DFT results

Calculations on B4Al2PSb5 (P3m1) with HSE06 yield a calculated energy gap of 0.0 eV.
Calculations on Zr4NO (I41md) (-3% uniaxial strain along [001]) with r2SCAN yield an average strain perpendicular to the loading direction of 0.665 %.
With rVV10, we obtain for CS2 (Cmce) (at 2 GPa) a volume per atom of 21 Å³ per atom.
Calculations on Sc2S3 (scandium(III) sulfide) (Fddd) (+0.8% uniaxial strain along [001]) with PBEsol yield a volume per atom of 21 Å³ per atom.
With r2SCAN, we obtain for the indium palladium telluride InPd6Te (P4/mmm) (+2% uniaxial strain along [110]) an average strain perpendicular to the loading direction of -0.726 %.
In the lab, unstrained MnGeO3 (R-3) shows an ordered moment of 4.6 μB (for Mn, 4.2 K, time-of-flight neutron powder diffraction). Calculations on ilmenite-type manganese metagermanate (-1.5% biaxial strain in the (0001) plane) with PBEsol+U yield a highest spin magnetic moment among all atomic sites of 4.601 μB.
Calculations on the Ti-Fe-Pd-Ni compound Ti3FePdNi3 (P4mm) with PBEsol yield a theoretical density of 7.744 g/cc, an average nearest-neighbor distance of 2.569 angstrom, a unit-cell parameter a of 2.697 angstrom, a unit cell dimension c of 14.21 angstrom and an average nearest-neighbor distance at the 12-coordinate Ti site of 2.647 angstrom.
Calculations on hcp indium with PBEsol (remark: without LO-TO splitting) yield a top zone-centre optical mode of 123 1/cm.